Simulation summary

| compound | symmetry | system | theory | remark | result | measured |
|---|---|---|---|---|---|---|
| NbMoW₂S₈ | P3m1 | at 4 GPa | r2SCAN+rVV10 | - | density of states within about 0.4 eV of the Fermi energy 0.181 states/eV per atom | - |
| PbPSe₃ | P2₁/c | - | PET-OMAD-S (machine-learned potential) | - | E_f -0.31 eV atom⁻¹ | - |
| SnSi9C2 | Cm | - | PET-OMat-S (machine-learned potential) | without LO-TO splitting | top zone-centre optical mode 711 1/cm | - |
| Ba₂SeI₂ | Ibam | - | PBE | - | minimum optical phonon frequency ω_min at the Γ point (imaginary modes negative) -29.72 1/cm | - |
| GaAuBr₄ | - | nanosheet, on the lattice of AgGaBr4 | HSE06 | - | VBM depth below vacuum 6.38 eV | - |
| NiRu | R3̄m | - | RPBE | doubtful: it includes the strain energy of another functional's geometry | E_f 0.16 eV atom⁻¹ | - |
| PtCrK₄F₁₂ | R3̄m | - | PBE | doubtful | density of states within about 0.4 eV of the Fermi energy 0.218 states/eV per atom; spin polarization P close to the Fermi level 97.60 % | - |
| Ba2TiNbO6 | Fm-3m | - | LDA | - | E_f -3.44 eV atom⁻¹ | - |
| half-Heusler lithium zinc phosphide | - | +2.25% uniaxial strain along [110] | PBEsol | - | ρ_calc 3.702 g/cc; average nearest-neighbor distance ⟨d_NN⟩ 2.453 Å; shortest center-to-vertex distance in the Zn coordination polyhedron 2.449 Å; largest Zn–ligand distance in the first coordination shell 2.489 Å; average transverse strain -0.388 % | - |
| WC-type MoN | P-6m2 | - | MACE-MPA-0 (machine-learned potential) | without LO-TO splitting | top zone-centre optical mode 520 1/cm | - |
| Ti2CSi | Pmmn | at 3 GPa | WC | - | density of states within about 0.2 eV of the Fermi energy 0.374 states/eV per atom | - |
| Pb₃Ag | I4/mmm | +1.5% biaxial strain in the (100) plane | PET-OMat-S (machine-learned potential) | - | strain energy E_s -0.037 meV atom⁻¹; average in-plane stress (tensile positive) -0.005 GPa | - |
| α-SnO | P4/nmm | +0.5% biaxial strain in the (001) plane | LDA | - | minimum optical phonon frequency ω_min at the Γ point (imaginary modes negative) 113.1 1/cm | - |
| ruthenium metal | - | +0.75% biaxial strain in the (0001) plane | rev-vdW-DF2 | - | average volume per atom 13.9 Å^3/atom | unstrained Ru (P63/mmc): volume 13.55 Å³/atom (diffraction) |
| Fe₃SSe₂ | Cmcm | on the lattice of Cu3SSe2 | HSE06 | - | magnetic moment 1.73 μB per atom | - |
| gallium(III) phosphide | - | on the lattice of InP | PBE | - | polycrystalline shear modulus in the Voigt-Reuss-Hill approximation 32.44 GPa; VRH Young's modulus 61.45 GPa; single-crystal elastic constant C11 58.42 GPa; single-crystal elastic constant C12 -1.43 GPa; single-crystal elastic constant C44 34.24 GPa; Hill-averaged Poisson ratio -0.053 | unstrained GaP (zincblende, F-43m): shear modulus 58 GPa (isotropic polycrystal average), Young's modulus 142.9 GPa (isotropic polycrystal average), Poisson's ratio 0.307 |
| Li4SrSe2I2 | P4/mmm | - | PBE+D3 | - | incompressibility 25 GPa | - |
| In₃Fe₄C₂ | P4/mmm | - | PBE | - | E_f 0.54 eV atom⁻¹ | - |
| Al₂YLaO₆ | Imm2 | +0.5% biaxial strain in the (001) plane | MACE-MPA-0 (machine-learned potential) | - | strain energy E_s 0.636 meV atom⁻¹; average in-plane stress (tensile positive) 1.856 GPa | - |
| rhombohedral BFO | - | +0.75% biaxial strain in the (0001) plane | SevenNet-l3i5 (machine-learned potential) | - | average volume per atom 13.1 Å^3/atom | unstrained BiFeO3 (R3c): volume 12.40 Å³/atom (10 K, diffraction) |
| SnSi₄Ge₅ | R3m | -1% biaxial strain in the (0001) plane | MACE-MPA-0 (machine-learned potential) | - | strain energy E_s 1.995 meV atom⁻¹; average in-plane stress (tensile positive) -1.401 GPa | - |
| Ag₆RhIr | P6̄m2 | - | vdW-DF-cx | - | density of states within about 0.2 eV of the Fermi energy 0.888 states/eV per atom | - |
| Cu₂AuAsSe₃S | Cm | -1.5% uniaxial strain along [001] | PET-OMAD-S (machine-learned potential) | - | average volume per atom 21.4 Å^3/atom | - |
| Ba2SrTi3O9 | Cm | +1% biaxial strain in the (001) plane | r2SCAN | - | lattice constant a 9.876 Å; unit cell dimension b 5.683 Å; lattice parameter c 6.869 Å; ρ_calc 5.598 g/cc; average nearest-neighbor distance ⟨d_NN⟩ 2.059 Å; shortest center-to-vertex distance in the Sr coordination polyhedron 2.692 Å | - |